Calculated properties

We ran HSE06 on Ga replacing Zn (Ga_Zn) in SrCa2ZnO4 (Cmcm) (16.7% Ga) and found that its calculated largest gap near E_F is 4.305 eV and its calculated HOMO-LUMO gap is 0.000 eV. We ran mBJ on Rh replacing Te (Rh_Te) in beta-TeO3 (1 in 8) and found that its calculated largest gap near E_F is 0.908 eV and its calculated HOMO-LUMO gap is 0.908 eV. In the lab, undoped TeO3 (VF3-type rhombohedral (phase I, beta-TeO3), R-3c) shows a band gap of 3.25 eV (powder). When Ga replacing Ti (Ga_Ti) in Ba3HfTi2O9 (P-3m1) (1 in 6) is calculated with HSE06, the calculated largest gap near E_F is 3.765 eV, the calculated HOMO-LUMO gap is 0.000 eV and the highest spin moment of any atom is 0.065 μ_B. We ran MGGAC on Bi replacing Te (Bi_Te) in Al2GeTe (I-42d) (1 in 10) and found that its calculated largest gap near E_F is 1.691 eV and its calculated HOMO-LUMO gap is 0.000 eV. We ran PBEsol on Sc2VO5 (I-4) and found that its calculated largest gap near E_F is 2.088 eV and its calculated HOMO-LUMO gap is 0.034 eV. When Na substituting for Lu (site 2 of 2) in Lu2SiO5 (P21/c) (1 in 8) is calculated with HSEsol, the calculated largest gap near E_F is 3.734 eV, the calculated HOMO-LUMO gap is 1.906 eV, the net spin magnetic moment per cell is 2 μ_B and the highest spin moment of any atom is 0.517 μ_B. In experiments on undoped Lu2SiO5 (C2/c), the optical gap is 6.6 eV (8 K). We ran HSE06 on a neutral P monovacancy (V_P) (next to 2 Ga and 2 In) in In3GaP2As2 (P-4m2) (32-atom cell) and found that its calculated largest gap near E_F is 0.520 eV and its calculated HOMO-LUMO gap is 0.000 eV. When neutral Li at an interstitial site (Li_i) in In2Ga5Sb7 (P1) (28-atom cell) is calculated with HSE06, the calculated largest gap near E_F is 0.471 eV and the calculated HOMO-LUMO gap is 0.000 eV. We ran LC-ωPBE on a neutral Ti-on-Zr antisite in Sr2ZrTiO6 (C2/m) (40-atom cell) and found that its calculated largest gap near E_F is 9.087 eV and its calculated HOMO-LUMO gap is 9.087 eV. When neutral interstitial Ba (Ba_i) in BaPbOsO6 (P312) (27-atom cell) is calculated with HSE06, the calculated largest gap near E_F is 0.952 eV, the calculated HOMO-LUMO gap is 0.952 eV, the net spin magnetic moment per cell is 2 μ_B and the highest spin moment of any atom is 0.549 μ_B. When Ta3O7F (Cmmm) is calculated with HSE06, the calculated largest gap near E_F is 3.791 eV and the calculated HOMO-LUMO gap is 3.791 eV. When S replacing O (S_O) (site 1 of 2) in jimboite (Mn3B2O6) (1 in 24) is calculated with HSE06 (remark: not the ground state), the calculated largest gap near E_F is 3.299 eV, the calculated HOMO-LUMO gap is 3.299 eV, the net spin magnetic moment per cell is 60 μ_B and the highest spin moment of any atom is 4.470 μ_B.